## orthorhombic CoB (space group Pnma, #62)
DFT (PBEsol) results
unit-cell edge length a: 5.078 Å
lattice parameter b: 3.050 Å
c: 3.884 Å
D$_{calc}$: 7.702 g/cc
avg. NN distance r$_{NN}$: 1.953 Å
shortest nearest-neighbor distance: 1.844 Å
measured: a = 5.25, b = 3.042, c = 3.956 Å (powder X-ray diffraction, on the paper's own axes), density 7.25 g/cm³ (single crystal, 291 K, specific gravity)

## tetragonal MnRbP (space group P4/nmm, #129), neutral V$_{Mn}$ defect, supercell size: 24 atoms
DFT (PBEsol) results
mean outward relaxation of the nearest neighbours around the defect: -0.094 Å
maximum host-atom displacement Δr$_{max}$: 0.187 Å

## (100)-oriented tetragonal Ni$_{3}$PtFe$_{3}$ surface (space group I4mm, #107), 5.1 Å thick layer
HSE06 hybrid DFT results
calculated band gap: 0.0 eV

## tetragonal PdHf$_{2}$Ge$_{2}$ (space group P4/mbm, #127)
PET-MAD-S 1.6 (machine-learned potential) results
cell volume per atom: 17 Å3/atom

## tetragonal Mn$_{3}$WTi$_{2}$ (space group P4/mmm, #123), Fe$_{Mn}$ defect (8-fold site), 16.7% Fe doping
DFT (PBEsol) results
total spin moment m$_{s}$ of the cell: 0.000 μ_B
maximum spin magnetic moment on a single atom: 0.000 μ_B

## Er (space group P63/mmc), (0001) surface, 8.6 Å film
r2SCAN meta-GGA results
calculated band gap: 0.0 eV
measured: bulk Er (P63/mmc): band gap 0 eV (a metal, no gap)

## orthorhombic CuMg$_{2}$ (space group Fddd, #70)
BLYP results
density of states within about 0.4 eV of the Fermi energy: 0.320 states/eV per atom

## monoclinic Ti$_{2}$Hf$_{3}$S$_{2}$Se$_{8}$ (space group C2/m, #12), freestanding sheet, 1L
HSE06+D3(BJ) results
calculated band gap: 0.8 eV

## tetragonal Nb$_{5}$S$_{4}$ (space group I4/m, #87), P$_{S}$ defect, substituted fraction x = 1/12
r2SCAN meta-GGA results
unit-cell edge length a: 9.660 Å
c: 3.348 Å
avg. dopant–NN distance (6 neighbors): 2.573 Å
relative variation of the volume per atom: 0.374 %

## monoclinic InSc$_{6}$S$_{4}$ (space group P2$_{1}$/m, #11), neutral V$_{Sc}$ defect (3-fold site), 44-atom supercell, elemental reference states
r2SCAN meta-GGA results
E$_{f}$: 1.7 eV

## hexagonal Ga$_{3}$CoZr$_{2}$ (space group P6$_{3}$/mmc, #194)
vdW-DF-cx results
density of states within about 0.4 eV of the Fermi energy: 0.946 states/eV per atom

## V2Pd9Bi (space group P4/mmm)
r2SCAN meta-GGA results
remark: doubtful
density of states within about 0.4 eV of the Fermi energy: 0.735 states/eV per atom
spin polarization near the Fermi level: 44.35 %

## monoclinic Y$_{3}$CaLi$_{2}$S$_{6}$ (space group C2/m, #12)
DFT (PBEsol) results
heat of formation: -2.0 eV/atom

## orthorhombic Ag$_{5}$CuNi$_{8}$ (space group Amm2, #38)
EAM (force field) results
cell volume per atom: 14 Å3/atom

## rhombohedral CuAgPt$_{2}$Sc$_{4}$ (space group R$\bar{3}$m, #166), neutral Sc$_{Pt}$ defect, supercell size: 32 atoms
r2SCAN+SOC results
density of states within about 0.4 eV of the Fermi energy: 0.708 states/eV per atom

## Cd2HgZn2S5 (space group Cm), neutral Hg-on-Zn antisite (site 2 of 2), 30-atom cell
r2SCAN meta-GGA results
calculated largest spacing between adjacent energy levels near the Fermi level: 1.240 eV
calculated gap between the highest occupied and lowest unoccupied levels: 1.240 eV